According to vdW-DF2, Pt substituting for Ir in Rb3IrO4 (I4/mmm) (1 in 4) (remark: doubtful: the cells may be in different spin or electronic states, so their differences needn't come from the stated change) has a net μ_spin per cell of 3 μB.
At the DFT-HSE06 level, monoclinic CuIrO5Sr (C2/c) shows a maximum spin magnetic moment on a single atom of 0.720 μB.
At the DFT-PBEsol level, a neutral H interstitial defect in monoclinic Au4Cu (C2/m) (30-site supercell, μ_Au at the Au-rich limit) shows a defect formation enthalpy ΔHf of 0.64 eV.
According to r²SCAN+D3(BJ), Ga incorporated on the Al sublattice in tetragonal Al2NbRu3 (P4/mmm) (1 in every 8 substituted) has an energy of substitution of 0.70 eV.
According to DFT-r2SCAN, Al substituting for Pt in L12 PtNi3 (Pm-3m) (1 in 8) has an electronic density of states near the Fermi level (within about 0.4 eV) of 1.004 states/eV per atom, a spin polarization near EF of -66.64 %, a net μ_spin per cell of 20.26 μB and a maximum spin magnetic moment on a single atom of 0.839 μB.
At the r²SCAN+rVV10 level, a neutral missing Si atom (site 1 of 2) in monoclinic BaMn2O14Si4Sr2 (C2) (46-atom cell, μi = μi(pure element)) (remark: doubtful: it includes the strain energy of another functional's geometry) shows a defect formation enthalpy ΔHf of 9.95 eV.
At the r²SCAN+SOC level, trigonal Br6GeSbTl (P312) shows a directionally averaged hole effective mass (harmonic mean) of 0.641 m_e.
According to DFT-PBEsol, a neutral La antisite on the Pd site (site 1 of 3) in tetragonal InLa2Pd4Zn3 (P-4m2) (30-atom cell, μi = μi(pure element)) has a defect formation enthalpy ΔHf of 1.89 eV.
According to r²SCAN+D3(BJ), a neutral Se antisite on the S site (site 3 of 3) in trigonal Pt5S3Se6Te (P3m1) (45-atom cell, μi = μi(pure element)) has a defect formation enthalpy ΔHf of 0.04 eV.
According to SG4, Cu incorporated on the Ru sublattice in cubic O2Ru (Pa-3) (1 in every 8 substituted) has an energy of substitution of 1.77 eV.
At the DFT-r2SCAN level, the (010) surface of CaIrO4 (P21/c) (7.7 Å film) shows a conduction band minimum below the vacuum level of 5.18 eV.
According to r²SCAN+D3(BJ), HfZr3Sn2S4Se8 (Cm) has a directionally averaged hole effective mass (harmonic mean) of 0.297 m_e and an energy of mixing ΔE_mix (reference states: Hf2SnS2Se4 and Zr2SnS2Se4, both in space group P3m1) of 1.086 meV/atom.
According to DFT-r2SCAN, bcc Hf has a volume of 22.1 Å³/atom. In the lab, Hf (P63/mmc) shows a volume of 22.35 Å³/atom (diffraction).
At the DFT-r2SCAN level, PdAu4In2 (Cmmm) shows an electronic density of states near the Fermi level (within about 0.4 eV) of 0.355 states/eV per atom.
At the DFT-r2SCAN level, the (11-20) surface plane of hexagonal AuMn4N2Ni (P-6m2) (7.0-Å-thick slab) (remark: doubtful) shows a vacuum work function of 3.98 eV.
At the DFT-PBEsol level, the (110) surface plane of tetragonal Mn5MoV4 (P4/mmm) (6.0-Å-thick slab) (remark: doubtful) shows a γ_surf of 3.33 J/m^2.